| compound | symmetry | case | measured | method | remark | mean atomic volume [Å³ per atom] |
|---|---|---|---|---|---|---|
| CdHgZn3Te5 | Cm | [001] axis strained uniaxially by +2% | - | PET-OMat-S (machine-learned potential) | - | 32.3 |
| LiInO2 | R-3m | - | - | PBEsol | - | 10.9 |
| HfGeO4 | P-421m | - | HfGeO4 (I41/a): volume 10.34 Å³/atom (diffraction) | PBE+U | - | 11.3 |
| K2CdF2I2 | P4/mmm | - | - | rev-vdW-DF2 | - | 30.5 |
| ZrNbCN | P4mm | P4mm configuration, 33% heteroatomic pairs | - | PET-OMAD-S (machine-learned potential) | - | 11.5 |
| NbSi3C2Ge2 | Amm2 | - | - | GFN1-xTB (tight binding) | doubtful: it relaxed to a cell whose proportions differ from the given one's by over 8% | 16.3 |
| LiRh2Sn | Fm-3m | - | - | SevenNet-l3i5 (machine-learned potential) | - | 15.0 |
| Na2HCl | R-3m | (10-10) plane strained biaxially by +0.5% | - | PBEsol | - | 18.3 |
| B1 NbC | - | (001) plane strained biaxially by -2.4% | unstrained NbC (Fm-3m): volume 11.16 Å³/atom (diffraction) | LDA | - | 10.4 |
| In5AlP6 | Cm | [001] axis strained uniaxially by -3% | - | MACE-MPA-0 (machine-learned potential) | - | 25.3 |
| beta-AgI | P63mc | - | volume 34.03 Å³/atom (diffraction) | SCAN | - | 35.3 |
| GeBi3SbS7 | P3m1 | - | - | rev-vdW-DF2 | - | 24.7 |
| TiGaCl6 | R3 | - | - | LDA | - | 21.9 |
| FeNiP2Br2 | Pm | -1.2% biaxial strain in the (001) plane | - | PET-OMat-S (machine-learned potential) | doubtful: it relaxed to a cell whose proportions differ from the given one's by over 8% | 17.7 |
| TiO2 | P3221 | +1.2% biaxial strain in the (11-20) plane | unstrained TiO2 (P42/mnm): volume 10.41 Å³/atom (diffraction) | PBEsol | - | 19.9 |
| Sn7Ge2Si7 | P3m1 | at 4 GPa | - | GFN1-xTB (tight binding) | - | 25.2 |